crystal & space group & method & calculated band-gap energy [eV] & lab value \\
\hline
Na2KB3O6 & P21/c & HSE06 & 6.12 & - \\
Al3Co2Na5O10 & C2/m & HSE06 & 4.53 & - \\
NaKB2O4 & C2 & HSE06 & 6.04 & - \\
InBiSe3 & R3m & HSE06+D3 & 1.08 & InBiSe3 (alloy, R-3m): band gap 0.85 eV (film, optical) \\
AuBi2GeSe5 & P2/m & HSE06 & 0.76 & - \\
Cd2LaSbO6 & R3 & PBE0 & 3.99 & - \\
ReMo2Hf3Ge3 & Amm2 & PBEsol & 0.00 & - \\
Ti4Pb3SrO12 & I4mm & HSE06 & 3.19 & - \\
SnGeI4 & Pmm2 & HSE06 & 1.07 & - \\
wolframite TaInO4 & - & HSE06 & 5.32 & - \\
In2Tl3F7 & P1 & optB86b-vdW & 2.66 & - \\
LaTiTaO6 & Pna21 & r2SCAN & 3.45 & - \\
Li3Br3Cl2O4 & P2 & HSE06 & 2.78 & - \\
CsLuC2O6 & I-4m2 & HSE06 & 6.89 & - \\
SnMgNa5Sb & P-6m2 & G0W0 with spin-orbit coupling & 0.65 & - \\
Sr4GaGe3 & Pmm2 & r2SCAN & 0.00 & - \\
PbNaOCl & P4/nmm & HSE06 & 3.42 & - \\
SbOBr & Pnma & HSE06 & 2.62 & - \\
Ga2RaTe4 & I422 & r²SCAN+rVV10 & 0.88 & - \\
AuBaSb & P63/mmc & optB86b-vdW & 0.00 & - \\
MoLiO3 & R3c & PBEsol & 0.00 & - \\
OsSbP & Pmn21 & HSE06 & 0.90 & - \\
TaTi3KO9 & Pmn21 & HSE06 & 4.49 & - \\
BiTeO3F & P21 & r²SCAN+D4 & 3.78 & - \\
Au2Ba3O6 & C2/m & HSE06 & 3.06 & - \\
RbVB2O6 & Pna21 & HSE06 & 4.08 & - \\
Ta2CaO6 & P-31m & PBE0 & 6.68 & Ta2CaO6 (phase not stated): band gap 4.0 eV \\
Au2Cs5Cl3 & P2/m & HSE06 & 2.61 & - \\
In3Te4I & Cm & HSE06 & 1.17 & - \\
NbCl2F2 & Immm & HSE06 & 2.93 & - \\
Bi2SrSb2O9 & I4/mmm & HSE06 & 2.27 & - \\
Rb2BiInBr6 & I4/m & HSE06 & 1.28 & - \\